First-principles data

Formula; Space group; Case; experiment; Theory; Remark; Result
Pb2SnS3; P-3m1, No. 164; -; -; DFT (PBEsol); -; "a-axis length 4.131 Å; c 10.14 Å; ρ_calc 6.974 g/cm^3; average nearest-neighbor distance 2.911 Å"
Tl3As5O9; P31m, No. 157; -; -; DFT (PBE); -; conduction-band effective mass 1.17 m₀
CsK2Ni2O4; Cmcm, No. 63; -; -; PBE+U; -; "a-axis length 6.259 Å; lattice parameter b 9.437 Å; c 10.73 Å"
MoCo2; Fd-3m, No. 227; -; -; r2SCAN+rVV10; doubtful; formation energy from the elements 0.1 eV per atom
HfGe3O8; P2/m, No. 10; -; -; SevenNet-l3i5 (machine-learned potential); -; volume per atom 10 Å³ per atom
WZ InAs; -; -; InAs (cubic, F-43m): bulk modulus 58 GPa; GFN1-xTB (tight binding); -; bulk modulus 53 GPa
NaCrSe2; C2/m; -; NaCrSe2 (R-3m): ordered moment 2.36 μB (for Cr, powder neutron diffraction); DFT (PBE); not the ground state; "hole effective mass (harmonic mean over directions) 0.491 m₀; maximum local spin moment 2.899 μ_B"
NbMo3S4Se4; P3m1, No. 156; -; -; GFN1-xTB (tight binding); -; min. optical phonon freq. at Γ (imag. as negative) 11.23 cm-1
Y2Ag2V3O10; I4/mmm, No. 139; -; -; DFT (r2SCAN); -; magnetization M 0.1 μ_B/atom
ZrTa2Ge2Si4; C2, No. 5; -; -; DFT (PBE); -; DOS within ~0.2 eV of EF 0.230 states/eV per atom
cubic perovskite PbTiO3; -; at 12 GPa; PbTiO3 (P4mm) at ambient pressure: volume 12.67 Å³/atom (158 K, diffraction); DFT (PBE); -; volume per atom 12 Å³ per atom
BaSrF2Cl2; R-3m; -; -; DFT (PBE); -; conduction-band effective mass 1.09 m₀
In3PAs2; Pmm2, No. 25; -1% biaxial strain in the (001) plane; -; DFT (PBEsol); -; "strain energy 1.354 meV atom⁻¹; average in-plane stress (tensile positive) -0.807 GPa"
GaAlO3; R32, No. 155; R32 order with 71% unlike pairs; -; DFT (PBEsol); -; volume per atom 9 Å³ per atom
SnSi3C4; Amm2; -; -; PET-OMat-S (machine-learned potential); -; min. optical phonon freq. at Γ (imag. as negative) 154.6 cm-1
beta-SnTe; -; +2% biaxial strain in the (001) plane, other dimensions held; unstrained SnTe (NaCl type, Fm-3m): band gap 0.18 eV (300 K); DFT (LDA); -; theoretical bandgap energy 0.0 eV
berlinite-type GaPO4; -; +3.6% biaxial strain in the (0001) plane, other dimensions held; unstrained GaPO4 (P3121): band gap 7.1 eV; DFT (LDA); -; theoretical bandgap energy 4.5 eV
NiCdZn2; P4/mmm, No. 123; -; -; DFT (PBE); -; DOS within ~0.2 eV of EF 0.383 states/eV per atom
Lu4Ti3O12; R-3, No. 148; -; -; rev-vdW-DF2; -; volume per atom 11 Å³ per atom
Mn2Fe2PdNi11; Amm2, No. 38; +1% biaxial strain in the (100) plane; -; SevenNet-l3i5 (machine-learned potential); -; volume per atom 12 Å³ per atom
ordered TiSi0.5Ge1.5; Pc, No. 7; -; -; DFT (r2SCAN); -; formation energy from the elements -0.4 eV per atom
Sr3CdF8; Pm-3m, No. 221; -; -; DFT (PBE); -; static k value 9
chalcopyrite AgGaSe2; -; -; a = 5.985, c = 10.9 Å (chalcopyrite, 298 K), density 5.7 g/cm³ (chalcopyrite, 298 K); DFT (r2SCAN); -; "a-axis length 6.009 Å; c 11.01 Å; ρ_calc 5.604 g/cm^3; average nearest-neighbor distance 2.480 Å"
WReO6; Cmmm, No. 65; -; -; PET-OMAD-S (machine-learned potential); -; volume per atom 15 Å³ per atom